Cs2AgYCl6 in Fm-3m, on the lattice of Cs2AgSbCl6 / GLLB-SC / calculated band gap Eg 6.48 eV
Ti2TaAl3 in Pmmm / HSE / lowest zone-center optical phonon frequency (negative if imaginary) 77.66 1/cm
In4Cu4BiSb3 in P-43m / HSE / volume per atom 22.8 Å^3/atom
NbAuLi in Cmme, on the lattice of NbAuAg / rMS-RPBEl / N(E) within ~0.2 eV of EF 0.468 states/eV per atom
Ag2CdSnS4 in Pm / HSE12s / calculated minimum direct band gap 0.492 eV
ScHfN2 in R-3m / vdW-DF-cx (remark: doubtful: it includes the strain energy of another functional's geometry) / heat of formation -2.35 eV/atom
Al5P2As3 in I-4m2, -2% biaxial strain in the (110) plane / r²SCAN+D3(BJ)-ATM / average high-frequency dielectric constant 7.819 / mean long-wavelength refractive index 2.796
Mo5W in P4/mmm / GAM / calculated band gap Eg 0.00 eV
Co2Ni3Cu in P4/mmm / r²SCAN+rVV10 / N(E) within ~0.4 eV of EF 0.811 states/eV per atom / spin polarization P close to the Fermi level -65.94 % / maximum atom-resolved spin moment 1.983 Bohr magnetons
B20 CoSi in P2_13 / LDA (VWN) / calculated band gap Eg 0.00 eV
MgZn2O3 in P3m1, at 20 GPa / GLLB-SC / calculated minimum direct band gap 3.423 eV; vs measured: MgZn2O3 (alloy, P63mc): band gap 3.99 eV (film, optical transmission)
Pt2Rh in I4/mmm / HISS / N(E) within ~0.2 eV of EF 0.864 states/eV per atom / average vF 5.723 10⁵ m/s
Ti2Cu3Ag in P-6m2 / LDA (VWN) (remark: doubtful: it includes the strain energy of another functional's geometry) / enthalpy of mixing ΔH_mix from the P6/mmm end members TiCu2 and TiAg2 34.24 meV/atom
Ga2AlN2P in P3m1, +1% biaxial strain in the (11-20) plane / DFT-LDA / N(E) within ~0.2 eV of EF 0.086 states/eV per atom
Na2YBiTe3Se in Pm / DFT-LDA (remark: doubtful) / CBM effective mass 0.19 m_e
ScTlGeBr6 in P312 / GGA-PBEsol / volume per atom 33.1 Å^3/atom